Calculated properties

Q: What does PET-OMAD-S (machine-learned potential) give for Ti4V3N7 (#12)?
A: The bulk modulus is 273 GPa.

Task: estimate the r2SCAN meta-GGA result for Ba2LaTaO6 (#12) (remark: doubtful).
Answer: hole mass (harmonic mean over directions) 1.932 m_e

Q: What does PET-OMat-S (machine-learned potential) give for Au3PTe4 (I-42m) (remark: without LO-TO splitting)?
A: The highest zone-center phonon is 219 cm-1.

Q: What does GGA-PBEsol give for manganese monosulfide (MnS) (#194) (constrained to the MnSe lattice)?
A: The computed smallest direct gap is 0.607 eV.

Task: estimate the GGA-PBE result for La3MnNi3 (Cmcm).
Answer: formation energy -0.22 eV/atom

Task: estimate the GGA-PBEsol result for YFe2 (P63/mmc) (+1.5% biaxial strain in the (0001) plane).
Answer: strain normal to the (0001) plane -1.195 %

Q: What does PET-OMat-S (machine-learned potential) give for ZnO (P42/mnm) (-0.75% uniaxial strain along [100])?
A: The energy relative to the unstrained cell is 0.171 meV/atom and the uniaxial stress, positive in tension is -0.546 GPa.

Task: estimate the DFT-LDA result for a sheet of ZnIn2S4 (-1.5% uniaxial strain along a shortest lattice vector).
Answer: energy relative to the unstrained cell 1.117 meV/atom and uniaxial stress, positive in tension -1.340 N/m

Task: estimate the r2SCAN+D3(BJ) result for GeSi3O8 (Immm) (-4.5% uniaxial strain along [010]).
Answer: computed smallest direct gap 4.754 eV

Q: What does GGA-PBEsol give for a two-dimensional (2D) nanosheet of TiGePTe2 (isotropic in-plane strain of +2%) (remark: doubtful)?
A: The work function is 5.06 eV.

Q: What does LDA (VWN) give for HfSeS (#164) (+3% biaxial strain parallel to (0001), zero out-of-plane strain)?
A: The computed band gap is 0.45 eV.

Task: estimate the SevenNet-l3i5 (machine-learned potential) result for NaAuC2N2 (#148) (biaxially strained by +1% in the (0001) plane).
Answer: volume 18.6 Å³/atom

Q: What does GGA-PBEsol give for K5SnAs3 (P21/c) (+1% biaxial strain in the (001) plane)?
A: The longest distance from As to its first shell of neighbours is 2.728 Å.

Q: What does HSE06 hybrid DFT give for BST 50/50 (BaSrTi2O6) (#38) (biaxially strained by +1% in the (001) plane)?
A: The computed smallest direct gap is 3.718 eV.
Measurements on BaSrTi2O6 (alloy, Pm-3m) find a smallest direct gap of 3.96 eV (film, optical transmittance).

Q: What does PBE+U give for Cu2Co3MoO8 (#166)?
A: The volume is 11.1 Å³/atom.

Task: estimate the WC result for CdZnSe2 (#186) (remark: doubtful: it includes the strain energy of another functional's geometry).
Answer: formation energy -0.59 eV/atom

Task: estimate the GGA-PBE result for PSN (Pb2ScNbO6) (#38).
Answer: hole mass (harmonic mean over directions) 0.551 m_e

Task: estimate the PBE+D3(BJ) result for SiO2 (Pccn).
Answer: computed smallest direct gap 5.657 eV
In experiments on SiO2 (P42/mnm), the optical gap is 8.75 eV (single crystal, 290 K, optical absorption threshold).

Task: estimate the SevenNet-l3i5 (machine-learned potential) result for SnPbSi6 (#111).
Answer: shear modulus (Hill average) 26.42 GPa, Young's modulus (Hill average) 68.51 GPa, elastic constant C11 89.71 GPa, elastic constant C12 44.51 GPa, elastic constant C13 39.77 GPa and elastic constant C33 79.02 GPa

Q: What does GGA-PBE give for Cs4TiSe4 (#215) (remark: doubtful)?
A: The hole mass (harmonic mean over directions) is 2.271 m_e.

Task: estimate the DFT-LDA result for tungsten(IV) sulfide (WS2) (#194) (biaxially strained by -1.2% in the (0001) plane).
Answer: volume 16.8 Å³/atom
As measured, unstrained WS2 (P63/mmc) has a volume of 17.68 Å³/atom (diffraction).

Task: estimate the r2SCAN meta-GGA result for NbVO5 (#8).
Answer: computed smallest direct gap 2.190 eV

Task: estimate the PET-OMat-S+D3(BJ) (machine-learned potential) result for Cs4Au6S5 (#157) (uniaxially strained by -0.5% along [11-20]).
Answer: energy relative to the unstrained cell 0.003 meV/atom and uniaxial stress, positive in tension -0.048 GPa

Task: estimate the SCAN result for LaAu2 (#191).
Answer: density of states within about 0.2 eV of the Fermi level 0.692 states/eV per atom and mean Fermi velocity 4.996 10⁵ m/s